Calculated properties

According to r2SCAN meta-GGA, Rb2MoBr5I (I4mm) has a mean atomic volume of 35 Å³/atom. At the PET-OMat-S (machine-learned potential) level, trigonal Co2 Pt1 (P$\bar{3}$m1, trigonal) shows a mean atomic volume of 13 Å³/atom. At the mBEEF level, tetragonal La1 N1 Sc2 Zn1 (P4/mmm, tetragonal) shows a mean atomic volume of 20 Å³/atom. According to DFT (PBEsol), tetragonal Fe1 Ir3 (I4/mmm, tetragonal) has a calculated energy band gap of 0.0 eV. At the PET-OMat-S (machine-learned potential) level, tetragonal F4 Tl2 V1 (I4/mmm, tetragonal) (remark: without LO-TO splitting) shows an ω$_{max}$(Γ) of 439 cm⁻¹. According to HSE06 hybrid DFT, trigonal Al2 La1 Mg1 Pt2 (P$\bar{3}$m1, trigonal) (remark: without LO-TO splitting) has an ω$_{max}$(Γ) of 334 cm⁻¹. According to r2SCAN meta-GGA, Ag4CuIn (F-43m) has an electronic density of states near the Fermi level (within about 0.2 eV) of 0.321 states/eV per atom. According to DFT (PBEsol), orthorhombic Ag2 Rb2 Se4 Zr1 (C222, orthorhombic) has a hole eff. mass (directional harmonic avg.) of 0.950 m₀ and a median energy of optical transitions of 4.713 eV. At the DFT (PBEsol) level, Cu2HgSnS4 (I-42m) (-1% biaxial strain in the (001) plane) shows a mean atomic volume of 21 Å³/atom. According to DFT-LDA, monoclinic Fe1 P1 Se1 (P2$_{1}$/c, monoclinic) has a calculated energy band gap of 0.3 eV. At the PET-OMat-S (machine-learned potential) level, tetragonal Al1 In2 Se4 (P$\bar{4}$2c, tetragonal) shows a frequency of the highest optical mode at Γ in the computed cell of 343.5 cm⁻¹ and an energy relative to the I$\bar{4}$2m ordering of 31.08 meV per atom. At the DFT-LDA level, tetragonal Ca3 O6 Sc2 (I4/mmm, tetragonal) (in the Ca$_{3}$Ga$_{2}$O$_{6}$ lattice) shows a calculated energy band gap of 2.8 eV. According to WC, tetragonal Fe1 Ga1 Pt2 (I4/mmm, tetragonal) (+1% uniaxial deformation along [001]) has a mean atomic volume of 14 Å³/atom. At the r2SCAN meta-GGA level, Pd2NiGa (P4/mmm) shows a polycrystalline longitudinal sound velocity of 5.065 km/s, a v$_{t}$ (polycrystal) of 2.474 km/s and a Debye temperature Θ$_{D}$ from the average sound velocity of 346.9 K. At the DFT-LDA level, tetragonal B1 Ba1 N3 Sr2 (P4/mmm, tetragonal) shows a calculated energy band gap of 0.0 eV. At the r2SCAN meta-GGA level, tetragonal P4 S1 Sc5 (I4/mmm, tetragonal) (under an applied pressure of 6 GPa) shows a mean atomic volume of 18 Å³/atom. At the mBEEF level, tetragonal Si1 Ti1 Zr1 (P4/nmm, tetragonal) shows a mean atomic volume of 18 Å³/atom. According to r2SCAN meta-GGA, monoclinic Co2 Ni5 Pt5 (C2/m, monoclinic) has an electronic density of states near the Fermi level (within about 0.4 eV) of 0.960 states/eV per atom, a spin polarisation of the electronic states near the Fermi level of -62.07 % and a largest atomic spin magnetic moment of 2.153 Bohr magnetons. According to LAK, tetragonal Ag1 Cu1 F2 Pb2 S2 (P$\bar{4}$m2, tetragonal) has a formation energy of -1.3 eV per atom. According to PET-OMat-S (machine-learned potential), orthorhombic Fe3 Pd1 (Cmmm, orthorhombic) has a mean atomic volume of 13 Å³/atom. Experiment gives Fe3 Pd1 (Pm-3m) a volume of 13.91 Å³/atom (diffraction). According to HSE06+D3, monoclinic C5 Fe1 O5 (C2/c, monoclinic) ((001) biaxial strain, ε = +1%) has a mean atomic volume of 16 Å³/atom. As measured, unstrained C5 Fe1 O5 (C2/c) has a volume of 16.01 Å³/atom (diffraction). At the PET-OMAD-S (machine-learned potential) level, orthorhombic Ag2 Pt6 Zn1 (Fmmm, orthorhombic) shows a mean atomic volume of 15 Å³/atom. At the DFT (PBEsol) level, rhombohedral Br12 Cr1 Cs4 Ge1 (R$\bar{3}$m, rhombohedral) (+3% uniaxial deformation along [0001]) shows an electronic density of states near the Fermi level (within about 0.4 eV) of 0.777 states/eV per atom, a spin polarisation of the electronic states near the Fermi level of 29.48 %, a largest atomic spin magnetic moment of 2.162 Bohr magnetons, an E$_{strain}$ of 1.550 meV per atom and a σ (uniaxial, tension positive) of 0.487 GPa. According to HSE06 hybrid DFT, Mg2Zn5S7 (R3m) has a mean atomic volume of 21 Å³/atom. According to MACE-MPA-0 (machine-learned potential), trigonal Al2 Au2 Sn1 (P3m1, trigonal) has a stiffness matrix element C11 of 74.90 GPa, a stiffness matrix element C12 of 65.60 GPa, a stiffness matrix element C13 of 56.87 GPa, a stiffness matrix element C33 of 74.52 GPa and a stiffness matrix element C44 of 10.05 GPa. According to r2SCAN meta-GGA, orthorhombic Fe4 Ge3 Si3 (C222, orthorhombic) has a formation energy of 0.0 eV per atom. According to DFT (PBEsol), Ca3Ta2O3Se4 (P63) has a mean atomic volume of 20 Å³/atom. According to GW (G0W0@r2SCAN), orthorhombic As1 Ga5 N2 P2 (Imm2, orthorhombic) has a calculated direct gap E$_{g}$,dir of 1.442 eV. At the r2SCAN+rVV10 level, trigonal discandium carbide (P$\bar{3}$m1, trigonal) ((0001) biaxial strain, ε = -0.75%) shows an electronic density of states near the Fermi level (within about 0.2 eV) of 0.736 states/eV per atom, an avg. Fermi velocity v$_{F}$ of 2.228 10⁵ m/s, an E$_{strain}$ of 1.679 meV per atom and a ⟨σ$_{∥}$⟩ (tension positive) of -1.994 GPa. At the MS2 level, rhombohedral Cu1 Ni2 Sn3 (R$\bar{3}$c, rhombohedral) shows an electronic density of states near the Fermi level (within about 0.4 eV) of 0.466 states/eV per atom. According to DFT (PBEsol), triclinic Au2 Ta3 V1 (P1, triclinic) has a mean atomic volume of 17 Å³/atom. According to HSE06+D3, Bi2Se3 (C2/m) (at 2 GPa) has a mean atomic volume of 27 Å³/atom. Measurements on Bi2Se3 (R-3m) at ambient pressure find a volume of 28.38 Å³/atom (diffraction).